Formula, Symmetry, System, Functional, Remark, Result, expt.
BiMgRbBr6, "P312, #149", -, LAK, -, hole effective mass mh* harmonically averaged over directions 3.635 m₀, -
AlMo, "Cm, #8", -, HSE06 hybrid DFT, -, DOS within ~0.2 eV of EF 0.521 states/eV per atom, -
PtZr2S4Se2, "C2/m, #12", -, r2SCAN+D3(BJ), without LO-TO splitting, top zone-centre optical mode 327 1/cm, -
Sn3C3Si2, P3m1, -, HSE06 hybrid DFT, -, lowest zone-center optical phonon frequency (negative if imaginary) 53.42 1/cm, -
SrTlSCl, "R3m, #160", -, MS2, -, calculated Eg^dir 2.947 eV, -
AlScN2, "Pmn2_1, #31", -, DFT (PBEsol), -, ΔHf -1.5 eV atom⁻¹, -
TaCu2Al, Fm-3m, -, HSE06 hybrid DFT, -, bulk elastic modulus 167 GPa, -
w-BAs, -, pressure: 16 GPa, GFN1-xTB (tight binding), -, V/N 12 Å3/atom, BAs (F-43m) at ambient pressure: volume = 13.63 Å³/atom (diffraction)